First-principles data

formula, space group, case, theory, result, lab value
monoclinic Fe(SCN)2, "C2/m, no. 12", compare: mixture, RPBE, volume V from the Hammer–Hansen–Nørskov functional (RPBE) 19.34 Å3/atom; RPBE enthalpy of formation ΔHf at 0 K 0.241 eV/atom, -
HfW4C5, R3m, compare: mixture, RPBE, volume V from the Hammer–Hansen–Nørskov functional (RPBE) 11.05 Å3/atom; RPBE enthalpy of formation ΔHf at 0 K -0.164 eV/atom, -
hexagonal ordered ThTe0.5S0.5, "P6_3/mmc, no. 194", compare: mixture, RPBE, volume V from the Hammer–Hansen–Nørskov functional (RPBE) 28.04 Å3/atom; RPBE enthalpy of formation ΔHf at 0 K -1.375 eV/atom, -
D03 Fe3Ga, Fm-3m, compare: structure, RPBE, volume V from the Hammer–Hansen–Nørskov functional (RPBE) 12.41 Å3/atom; RPBE enthalpy of formation ΔHf at 0 K -0.077 eV/atom; maximum local magnetic moment (RPBE) 2.47 μ_B, Fe3Ga (Pm-3m): volume = 12.45 Å³/atom (diffraction)
orthorhombic NbMo2N3, "Pmn2_1, no. 31", compare: mixture, RPBE, volume V from the Hammer–Hansen–Nørskov functional (RPBE) 10.56 Å3/atom; RPBE enthalpy of formation ΔHf at 0 K -0.454 eV/atom, -
orthorhombic HfMnB4, "Pbam, no. 55", compare: mixture, RPBE, volume V from the Hammer–Hansen–Nørskov functional (RPBE) 8.91 Å3/atom; RPBE enthalpy of formation ΔHf at 0 K -0.662 eV/atom; maximum local magnetic moment (RPBE) 0.73 μ_B, -
Li2Ca9Ni2Pd5N4, Pmm2, compare: mixture, RPBE, volume V from the Hammer–Hansen–Nørskov functional (RPBE) 19.38 Å3/atom; RPBE enthalpy of formation ΔHf at 0 K -0.557 eV/atom; maximum local magnetic moment (RPBE) 0.57 μ_B, -
bridgmanite (MgSiO3), "Pnma, no. 62", compare: structure, RPBE, volume V from the Hammer–Hansen–Nørskov functional (RPBE) 8.59 Å3/atom; RPBE enthalpy of formation ΔHf at 0 K -2.371 eV/atom, "volume = 8.12 Å³/atom (diffraction), formation enthalpy = -1457 kJ/mol (Mg-perovskite, 298 K)"